Computed values

[GGA-PBEsol] Li₇Ba₂Pd [R3m, no. 160]: heat of formation = -0.08 eV/atom
[linear response in r2SCAN] PdAu2 [I4/mmm]: electron-phonon coupling constant λ (r2SCAN) = 0.13
[r²SCAN] Sr₄NiPdCu₂ [Pmma, no. 51]: D_calc = 4.28 g cm⁻³, energy above the convex hull of competing phases = 19 meV per atom, cohesive energy of the solid = 3.16 eV/atom, electronic DOS g(E_F) = 0.70 per eV per atom
[r2SCAN+rVV10, from the Fermi surface] LiLaI₂ [R3̄m, no. 166]: average plasma frequency = 2.42 eV
[a calculation of effective masses (r2SCAN on HSE06's structure, without spin-orbit coupling)] double perovskite Ba₂CdWO₆: smallest principal effective mass of holes = 0.84 mₑ, maximum eigenvalue of the hole effective-mass tensor = 0.84 mₑ, energy separation between the highest and second-highest valence bands at the VBM k-point = 0.39 eV, minimum energy separation to the next conduction band for states near the CBM = 0.61 eV, smallest energy separation to the next band among states near the valence band maximum = 0.00 eV
[r2SCAN+rVV10] Cs₂ZrSnTe₄ [C2/c, no. 15] (remark: without LO-TO splitting): top zone-centre optical mode = 188 cm⁻¹
[HSE] SrB₂S₄ [I422, no. 97]: calculated band gap = 3.50 eV
[r²SCAN] K₂Li₃Sb [P3̄m1, no. 164]: D_calc = 1.63 g cm⁻³, energy above the convex hull of competing phases = 57 meV per atom, cohesive energy of the solid = 1.93 eV/atom, electronic DOS g(E_F) = 0.30 per eV per atom
[r²SCAN] Ni₄P₅S₃ [R3, no. 146], wavelength: 633, thickness: 200: lowest plasma energy E_p over electric-field directions = 2.40 eV, second-highest principal plasma energy divided by the highest = 0.93, R(633 nm) = 46 %, localised surface plasmon Q factor (−ε_1/ε_2) for 633 nm light = 0.00, L* = 75, colour coordinate a* = -1
[HSE] KOCN [R3m]: calculated band gap = 5.81 eV
[a calculation of effective masses (r2SCAN on HSE06's structure, without spin-orbit coupling)] Mg₃P₂ [P3̄m1, no. 164]: average effective mass of holes with the r²SCAN functional = 0.42 mₑ, electron DOS mass = 0.56 mₑ, lightest principal electron mass = 0.26 mₑ, largest principal value of the conduction-band effective mass tensor = 0.41 mₑ, splitting between the lowest and next conduction bands at the conduction band minimum = 3.52 eV, hole density-of-states effective mass = 0.74 mₑ
[GGA-PBEsol] ordered Ba₀.₅Ca₀.₅CO₃ [R3̄, no. 148]: heat of formation = -2.33 eV/atom
[r²SCAN] ScNiP [Pnma]: cell volume per atom = 13.8 Å^3/atom
[r2SCAN+rVV10] cubic KClO4 [F-43m]: D_calc = 2.30 g cm⁻³, energy above the convex hull of competing phases = 76 meV per atom, cohesive energy of the solid = 3.00 eV/atom; vs measured: density = 2.177 g/cm³ (cubic, 613 K, X-ray density, X-ray powder diffraction)
[r2SCAN+rVV10] Li₂HgSCl₂ [Cmc2₁, no. 36] (remark: without LO-TO splitting): top zone-centre optical mode = 392 cm⁻¹
[r²SCAN] BaAg₂Tl [Pmma, no. 51]: D_calc = 8.33 g cm⁻³, energy above the convex hull of competing phases = 32 meV per atom, cohesive energy of the solid = 2.74 eV/atom, electronic DOS g(E_F) = 0.51 per eV per atom
[r²SCAN] Th₃IrGa₂Al₃ [P6̄2m, no. 189]: cell volume per atom = 21.7 Å^3/atom
[r²SCAN] hexagonal La(OH)3 [P63/m]: position of the strongest Raman peak above 50 cm⁻¹ = 3789 cm⁻¹, scattering efficiency S of the strongest band at Raman shifts above 50 cm⁻¹ = 149.1 10⁻⁹ per cm and steradian, total Raman efficiency S_tot for shifts above 50 cm⁻¹ without LO lines = 405.2 10⁻⁹ per cm and steradian, area fraction of the most intense Raman band among all bands above 50 cm⁻¹ (excluding longitudinal modes) = 37 %
[r2SCAN, for the best-conducting or the mean polarisation] PbMo6S8 [R-3], wavelength: 555, thickness: 200 (remark: above a zero of ε1 at 0.37 eV that is too damped to count): energy of the first plasmon for the polarisation of highest conductivity or averaged over polarisations = 21.53 eV
[r2SCAN+rVV10] LiCu2B [Cmcm]: cell volume per atom = 10.1 Å^3/atom
[GGA-PBEsol] ThNi₂Si₂ [I4/mmm, no. 139]: ρ(300 K) = 17.2 micro-ohm cm
[phonons alone in PBEsol, at 300 K] Ac2Ni2I [R-3m]: electron λ_mfp(300 K) = 4.5 nm
[r²SCAN] L12 Pt₃Pb [Pm3̄m, no. 221], wavelength: 633, thickness: 10: lowest plasma energy E_p over electric-field directions = 2.15 eV, second-highest principal plasma energy divided by the highest = 1, R(633 nm) = 59 %, localised surface plasmon Q factor (−ε_1/ε_2) for 633 nm light = 0.00, L* = 85, colour coordinate a* = -7
[r²SCAN] cubic perovskite KNbO₃: cell volume per atom = 12.8 Å^3/atom; vs measured: KNbO3 (P4mm): volume = 12.98 Å³/atom (diffraction)